First-principles data

Bi2O2S (space group #148) | HSE06 hybrid DFT | calculated band gap 2.46 eV
K2CuAuCl6 (space group #12) | HSEsol | calculated band gap 1.45 eV
B1 CeP | r2SCAN meta-GGA | calculated band gap 0.00 eV
Ta2Ni (space group #139), spin polarization neglected | DFT (PBE) | calculated band gap 0.00 eV; vs experiment: Ta2Ni (C16, I4/mcm): band gap 0 eV (a metal, no gap)
Ca2SiSe4 (space group #227) | HSE06 hybrid DFT | calculated band gap 0.91 eV
SrCoS2 (space group Cmcm) | r2SCAN+rVV10 | calculated band gap 1.19 eV
Rb3Ag3P2 (space group #166) | HSE06 hybrid DFT | calculated band gap 2.08 eV
CdHfBr6 (space group #163) | r2SCAN+rVV10 | calculated band gap 3.29 eV
Rb3NCl6 (space group #71) | r2SCAN meta-GGA | calculated band gap 2.88 eV
Sr2TaO3(BO3) (space group #63) | r2SCAN meta-GGA | calculated band gap 4.27 eV
CaPb3Se4 (space group Pm-3m) | HSE06 hybrid DFT | calculated band gap 0.73 eV
Th3Pt3As4 (space group #44) | HSE06 hybrid DFT | calculated band gap 0.00 eV
IrSBr5 (space group #5) | HSE06 hybrid DFT | calculated band gap 2.40 eV
zinc-blende BeSe (space group #216) | HSE06 hybrid DFT | calculated band gap 3.49 eV; vs experiment: band gap 4.0 eV
MnFe2O4 (space group #63) | r2SCAN+U+rVV10 | calculated band gap 1.22 eV; vs experiment: MnFe2O4 (Fd-3m): optical gap 1.5 eV (nanostructure, 6 nm, diffuse reflectance)
MgNiH2 (space group #123) | r2SCAN meta-GGA | calculated band gap 0.00 eV
Hf2IBr3 (space group Pmn21) | HSE06 hybrid DFT | calculated band gap 1.17 eV
EuMgH4 (space group #36) | r2SCAN meta-GGA | calculated band gap 0.25 eV
FeTcF7 (space group #8) | r2SCAN+U | calculated band gap 1.73 eV
PbCd2O4 (space group #55) | HSE06 hybrid DFT | calculated band gap 1.19 eV; vs experiment: PbCd2O4 (amorphous): optical gap 1.8 eV
Cs2LiSbBr6 (space group #225) | DD-RSH-CAM with spin-orbit coupling | calculated band gap 3.88 eV
Lu3O4F (space group #36) | r2SCAN meta-GGA | calculated band gap 3.43 eV
Li5Te2Br (space group #156) | HSEsol | calculated band gap 3.22 eV
Lu3TaO7 (space group #20) | DD-r2SCANH with spin-orbit coupling | calculated band gap 5.96 eV
wurtzite-stannite Cu2HgGeS4 (space group #31) | r2SCAN meta-GGA | calculated band gap 0.36 eV; vs experiment: band gap 1.6 eV (high-temperature orthorhombic)
Sr3SnTeS7 (space group #161) | r2SCANh | calculated band gap 3.30 eV
KAsF6 (space group #166) | r2SCAN0 | calculated band gap 9.75 eV
RbAuS (space group P21/m) | HSE06 hybrid DFT | calculated band gap 2.96 eV
ZnAlSbTe (space group #160) | HSE06 with spin-orbit coupling | calculated band gap 1.80 eV
LiAl(CN2)2 (space group #15) | r2SCAN meta-GGA | calculated band gap 3.58 eV
PbGeO3 (space group #148) | DFT (PBE) | calculated band gap 3.32 eV; vs experiment: PbGeO3 (phase not stated): optical gap 3.94 eV (powder, nanostructure, flower-like microstructures of nanorods 100-300 nm wide, optical absorption edge)
AlB2AsO6 (space group #5) | HSE06 hybrid DFT | calculated band gap 6.35 eV